DFT results

vacancy-ordered double perovskite cesium tellurium bromide / TASK / calculated bandgap 2.80 eV; vs observed: optical gap = 2.68 eV (powder, UV-visible absorption)
O8 P2 Pb1 Zr1 (space group C2/m), at the lattice parameters of BaZrP2O8 / hybrid DFT (HSE06) (remark: doubtful) / directionally averaged hole effective mass (harmonic mean) 3.112 m0
Np1 Pt1 (space group Cmcm), ε_biax = +3% in the (001) plane, all other strains zero / PET-OMat-S (machine-learned potential) / strain-induced change in total energy 25.85 meV per atom / avg. in-plane stress (+ = tension) 5.735 GPa
Al2 C2 Ta1 (space group C2/c) / DFT-PBEsol (remark: without LO-TO splitting) / highest-frequency Γ mode without LO–TO splitting 751 cm-1